Calculated properties

Task: estimate the r2SCAN+D3(BJ) result for CaCd₃F₄Cl₄ (No. 6).
Answer: V/N 19.2 Å³/atom

Experiment gives unstrained CV2 (Pbcn) a volume of 10.99 Å³/atom (diffraction).
Task: estimate the r2SCAN result for CV2 (P-3m1) (-2.4% uniaxial strain along [11-20]).
Answer: V/N 10.6 Å³/atom

Q: What does PBEsol give for ordered Na₀.₅Li₀.₅InSe₂ (No. 82)?
A: The V/N is 28.2 Å³/atom.

Task: estimate the r2SCAN+D3(BJ)-ATM result for Zn₂SnSe₄ (No. 111).
Answer: V/N 25.1 Å³/atom

Task: estimate the PBEsol result for Heusler MgNi₂In.
Answer: V/N 14.2 Å³/atom

Q: What does LAK give for Y₂PtAg (No. 225)?
A: The V/N is 23.3 Å³/atom.

Q: What does r2SCAN give for ordered Sn₀.₅Ge₀.₅S₂ (No. 112)?
A: The V/N is 25.5 Å³/atom.

Task: estimate the PBEsol result for B₅PAsSb₃ (No. 44) (under 1 GPa pressure).
Answer: V/N 15.5 Å³/atom

Task: estimate the PBEsol result for SrSnP (No. 11).
Answer: V/N 27.2 Å³/atom

Task: estimate the PET-MAD-S 1.6 (machine-learned potential) result for Zr6NiGa2 (P-62m) (at 6 GPa).
Answer: V/N 18.9 Å³/atom

Q: What does CAM-B3LYP+SOC give for ordered Ga₀.₇₅Al₀.₂₅P₀.₅Sb₀.₅ (No. 160) (uniaxially strained by +2.4% along [11-20])?
A: The V/N is 24.9 Å³/atom.

Q: What does r2SCAN give for LaYSbC2 (I4mm)?
A: The V/N is 21.5 Å³/atom.

Task: estimate the PBEsol result for Nb3ZrTi2N6 (P4/mmm).
Answer: V/N 10.4 Å³/atom

Task: estimate the PBEsol result for Sc2NiZn (P4/mmm).
Answer: V/N 16.6 Å³/atom

Q: What does N12 give for AuAlS₂ (No. 13) (uniaxially strained by +1.5% along [001])?
A: The V/N is 18.3 Å³/atom.

Task: estimate the PBEsol result for Cu₃Ni₃Sn₂ (No. 69) (biaxially strained by +1.5% in the (100) plane).
Answer: V/N 13.1 Å³/atom